Computed values

Calculations on RbCO₂N₅ (Cc, #9) with r2SCAN meta-GGA yield a gap slope with pressure of -9.6 meV/GPa, a calculated gap slope with log volume of 0.14 eV, a calculated least direct gap slope with log volume of 0.53 eV and a hydrostatic bulk modulus of 14.8 GPa.
With r²SCAN+rVV10, we obtain for Zr(HPO₄)₂·H₂O (P2₁/c, #14) a gap slope with pressure of -0.3 meV/GPa, a calculated gap slope with log volume of 0.01 eV, a calculated least direct gap slope with log volume of -0.27 eV and a hydrostatic bulk modulus of 23.8 GPa.
Calculations on thenardite-type silver sulfate with r2SCAN meta-GGA yield a gap slope with pressure of 7.0 meV/GPa, a calculated gap slope with log volume of -0.45 eV, a calculated least direct gap slope with log volume of -0.64 eV and a hydrostatic bulk modulus of 64.4 GPa.
Calculations on orthorhombic aluminum tungstate with r2SCAN meta-GGA yield a gap slope with pressure of 30.5 meV/GPa, a calculated gap slope with log volume of -1.61 eV and a hydrostatic bulk modulus of 52.9 GPa.
With r²SCAN+rVV10, we obtain for BiSbTeSe₂ (R3m, #160) a gap slope with pressure of -108 meV/GPa, a calculated gap slope with log volume of 3.32 eV, a calculated least direct gap slope with log volume of 3.32 eV and a hydrostatic bulk modulus of 30.8 GPa. Measurements on BiSbTeSe2 (alloy, R-3m) find a bulk modulus of 46.5 GPa (high-pressure X-ray diffraction).
Calculations on Sr2LaSbO6 (R-3) with r2SCAN meta-GGA yield a gap slope with pressure of 61.1 meV/GPa, a calculated gap slope with log volume of -7.63 eV, a calculated least direct gap slope with log volume of -8.54 eV and a hydrostatic bulk modulus of 125 GPa.
With r2SCAN meta-GGA, we obtain for Mg2Si (Fm-3m) a gap slope with pressure of -18.9 meV/GPa, a calculated gap slope with log volume of 1.10 eV and a hydrostatic bulk modulus of 58.2 GPa. In experiments on it, the bulk modulus is 55 GPa.
Calculations on Sr2Sn (Pnma) with r2SCAN meta-GGA yield a gap slope with pressure of -89.3 meV/GPa, a calculated gap slope with log volume of 2.33 eV, a calculated least direct gap slope with log volume of 2.33 eV and a hydrostatic bulk modulus of 26.1 GPa.
Calculations on Mg₃V₅O₄(BO₃)₄ (P1, #1) with r²SCAN+U yield a gap slope with pressure of 2.8 meV/GPa, a calculated gap slope with log volume of -0.43 eV, a calculated least direct gap slope with log volume of -0.57 eV, a log moment slope with log volume of 0.18 and a hydrostatic bulk modulus of 156 GPa.
Calculations on C8H8N2S (P-1) with r²SCAN+rVV10 yield a gap slope with pressure of -184 meV/GPa, a calculated gap slope with log volume of 1.99 eV, a calculated least direct gap slope with log volume of 1.73 eV and a hydrostatic bulk modulus of 10.8 GPa.
With r²SCAN+rVV10, we obtain for TlBiSe2 (R-3m) a gap slope with pressure of -87.2 meV/GPa, a calculated gap slope with log volume of 3.77 eV, a calculated least direct gap slope with log volume of 3.77 eV and a hydrostatic bulk modulus of 43.2 GPa. As measured, it has a bulk modulus of 35.1 GPa (powder, equation of state under pressure).
Calculations on Ag₅(AsO₄)F₂ (Amm2, #38) with r2SCAN meta-GGA yield a gap slope with pressure of -4.0 meV/GPa, a calculated gap slope with log volume of 0.25 eV, a calculated least direct gap slope with log volume of 1.06 eV and a hydrostatic bulk modulus of 62.3 GPa.
Calculations on AgCrF₅ (C2/m, #12) with r²SCAN+U yield a gap slope with pressure of 3.4 meV/GPa, a calculated gap slope with log volume of -0.24 eV, a calculated least direct gap slope with log volume of -0.29 eV, a log moment slope with log volume of 0.08 and a hydrostatic bulk modulus of 71.1 GPa.
With r2SCAN meta-GGA, we obtain for TaNb(PO₄)₃ (R3c, #161) a gap slope with pressure of 14.7 meV/GPa, a calculated gap slope with log volume of -0.98 eV, a calculated least direct gap slope with log volume of -0.84 eV, a log moment slope with log volume of 0.00 and a hydrostatic bulk modulus of 66.6 GPa.
With r2SCAN meta-GGA, we obtain for kyawthuite (bismuth antimonate) a gap slope with pressure of 12.8 meV/GPa, a calculated gap slope with log volume of -1.53 eV, a calculated least direct gap slope with log volume of -1.52 eV and a hydrostatic bulk modulus of 119 GPa.
Calculations on bismuth oxysulfide (Bi₂O₂S) (P3̄m1, #164) with r2SCAN meta-GGA yield a gap slope with pressure of 0.9 meV/GPa, a calculated gap slope with log volume of -0.09 eV, a calculated least direct gap slope with log volume of -0.82 eV and a hydrostatic bulk modulus of 105 GPa.